First-principles data

With DFT-PBEsol, we obtain for B20 PtAl (P213) a lattice parameter a of 4.868 Å, a mass density of 12.78 g/cc, a nearest-neighbor distance averaged over all atoms of 2.596 Å and a smallest interatomic separation of 2.596 Å. When it is measured, a = 4.864 Å (cubic chiral B20 (FeSi type), 300 K, powder XRD) and the density is 12.8 g/cm³ (X-ray). Calculations on the (1 0 0) Sc2InAl2N5 surface (C2/m) (13.2 Å thick film) with DFT-PBEsol yield a theoretical lowest direct band-gap energy E_dir of 0.687 eV. With DFT (LDA), we obtain for a neutral Y-on-La antisite in LaYAl2O6 (R32) (40-atom cell, from the pure elements) (remark: doubtful: it includes the strain energy of another functional's geometry) a formation energy E_f of -0.10 eV. With DFT-PBE, we obtain for the point defect V_N^0 (site 6 of 6) in La3Sc2InN6 (P3m1) (36-atom supercell) a mean outward displacement of first-shell atoms from the defect site of 0.246 Å and a maximum host-atom displacement Δr_max of 0.262 Å. Calculations on the (1 0 1) L10 NiFe surface (6.2 Å thick film) with DFT-PBE yield a density of states within about 0.2 eV of the Fermi energy of 0.928 states/eV per atom, a DOS spin polarization near E_F of -65.88 % and a largest on-site spin moment of 2.809 μ_B. With DFT (LDA), we obtain for AlBNAs (P-6m2) a volume per atom of 14.9 A^3/atom. With DFT-PBE, we obtain for the (100) surface of ZnO (P42/mnm) (5.6 Å film) a conduction band minimum below the vacuum level of 3.77 eV. Experimentally, ZnO (hexagonal, P63mc) has an electron affinity of 4.57 eV. With DFT-r2SCAN, we obtain for the (0 0 1) surface plane of lautite (CuAsS) (5.4 Å thick film) a density of states within about 0.2 eV of the Fermi energy of 0.296 states/eV per atom.